DFT results

MnN (Fm-3m) / PBEsol (remark: not the ground state) / net magnetization: 1.35 μB/atom
ordered AlSe0.5S0.5 (Pmn21) / PBEsol / cell volume per atom: 24.2 Å³ per atom
AlSc2YN4 (P1) / LDA / cell volume per atom: 11.3 Å³ per atom
Mn2FeCGe (P4/mmm), with the lattice vectors of FeMn2CSn / PBE / average nearest-neighbor distance ⟨dNN⟩: 2.103 angstrom / average nearest-neighbor distance at the 12-coordinate Ge site: 2.747 angstrom
Mn2Bi2O3Se2 (I4/mmm), under uniaxial strain of +3% in the [100] direction / PBE (remark: not the ground state) / cell volume per atom: 17.6 Å³ per atom
AlB3N4 (Imm2) / PBE+D3(BJ) / cell volume per atom: 9.8 Å³ per atom
Cd2Zn2SeTe3 (C2) / PBEsol / lowest ω_opt(Γ) (< 0 if imaginary): 42.21 cm⁻¹
gallium phosphide / PET-MAD-S 1.6 (machine-learned potential) / cell volume per atom: 20.2 Å³ per atom; vs measured: volume 20.24 Å³/atom (diffraction)